In1 O4 Ru1 (No. 14) was studied in DFT-PBEsol (remark: doubtful), where its average volume per atom equals 11.6 Å³/atom.

Within DFT (r2SCAN), Co1 Pt6 Si7 (No. 123) is found to have an average volume per atom of 13.7 Å³/atom.

Within hybrid DFT (HSE06), Al1 B2 Ga5 N8 (No. 156) is found to have an average volume per atom of 9.9 Å³/atom.

Al5 Pd2 Pt1 (No. 139) was studied in EAM (force field), where its average volume per atom equals 15.4 Å³/atom.

Hf2 S7 Sr3 (No. 139) was studied in hybrid DFT (HSE06), where its average volume per atom equals 24.9 Å³/atom.

V3Fe4 (I4/mmm) (+1% biaxial strain in the (001) plane) was studied in DFT-PBEsol (remark: doubtful), where its average volume per atom equals 11.7 Å³/atom.

Within DFT (r2SCAN), Ga4AlN2As3 (R3m) (+2% biaxial strain in the (0001) plane) is found to have an average volume per atom of 18.3 Å³/atom.

Ruddlesden–Popper Sr3Ti2O7 (-1.5% biaxial strain in the (110) plane) was studied in DFT (r2SCAN), where its average volume per atom equals 12.7 Å³/atom. When unstrained Sr3Ti2O7 (I4/mmm) is measured, the volume is 12.92 Å³/atom (diffraction).